With DFT-PBEsol, we obtain for L21 InMnPd2 a net magnetization of 1.05 μ_B/atom. Calculations on AgCoCuNi (Pmm2) with DFT-r2SCAN yield a net magnetization of 0.64 μ_B/atom. With PBEsol+U, we obtain for NiO4Sr2 (Fd-3m) a net magnetization of 0.57 μ_B/atom. With WC, we obtain for Cu3Mn3Se8 (R-3m) (spins parallel) a net magnetization of 0.63 μ_B/atom. Calculations on Fe2MnPd5Pt2 (P4mm) (on the lattice of MnFe2Pt2Ni5) with r2SCAN+rVV10 yield a net magnetization of 1.18 μ_B/atom. With DFT-HSE06, we obtain for Fe4Si4U (I4/m) (remark: not the ground state) a net magnetization of 0.23 μ_B/atom. With SOGGA11, we obtain for Fe2MgO9Sr3 (P-3m1) a net magnetization of 0.00 μ_B/atom. Calculations on CoGdPbSi2 (Aem2) (at 2.5 GPa) with DFT-HSE06 yield a net magnetization of 1.40 μ_B/atom. Calculations on Ag8Co (I4/mmm) with vdW-DF-cx yield a net magnetization of 0.19 μ_B/atom. With MS-B86bl, we obtain for CuMoF6 (R-3) a net magnetization of 0.12 μ_B/atom. With mTASK, we obtain for C2N2NiSSe (Cm) (spins parallel) a net magnetization of 0.29 μ_B/atom. In experiments on unstrained CoPd (Fm-3m), the saturation moment per atom is 1.16 μB (extrapolated to 0 K and infinite field, magnetic induction). With DFT (LDA), we obtain for CoPd (Pmma) (+3% biaxial strain in the (001) plane) a net magnetization of 1.10 μ_B/atom. Calculations on Cl6GeMn2 (P-31m) with DFT-HSE06 yield a net magnetization of 1.11 μ_B/atom. Calculations on paramontroseite O2V (-2.4% biaxial strain in the (010) plane, other dimensions held) with DFT-HSE06 yield a net magnetization of 0.33 μ_B/atom. Calculations on CoPt6In (P4/mmm) (+0.5% biaxial strain in the (001) plane) with DFT-PBEsol (remark: not the ground state) yield a net magnetization of 0.41 μ_B/atom. With DFT-PBEsol, we obtain for MnGaAl3 (Imma) a net magnetization of 0.11 μ_B/atom. Experiment gives Ni0.5Pt0.5 (alloy, Fm-3m) a saturation moment per atom of 0.22 μB (average moment per atom). Calculations on L10 NiPt (P4/mmm) with DFT-PBEsol yield a net magnetization of 0.47 μ_B/atom. Calculations on Co2GaPtSc4 (R-3m) with vdW-DF-cx yield a net magnetization of 0.14 μ_B/atom. Calculations on CoPtRhTa (Pmmm) (+0.5% uniaxial strain along [001]) with PBEsol+SOC yield a net magnetization of 0.17 μ_B/atom. With optB86b-vdW, we obtain for Al2CoPt (P2_1) (+1.5% uniaxial strain along [100]) a net magnetization of 0.14 μ_B/atom. With DFT-PBEsol, we obtain for anti-ThCr2Si2-type BiGd2O2 (+1.5% shear strain between [100] and [001]) a net magnetization of 2.79 μ_B/atom. Experimentally, Br2Fe (P-3m1) has a saturation moment per atom of 1.416 μB (in a saturating field, 4.2 K, magnetization above the metamagnetic transition at 3.15 T). With r2SCAN+rVV10, we obtain for CdI2-type Br2Fe (spins 120° spiral) a net magnetization of 0.00 μ_B/atom. With DFT-r2SCAN, we obtain for Fe3W (P4/mmm) a net magnetization of 1.68 μ_B/atom. With DFT-PBEsol, we obtain for RuCrSb2 (Pmc21) a net magnetization of 0.72 μ_B/atom.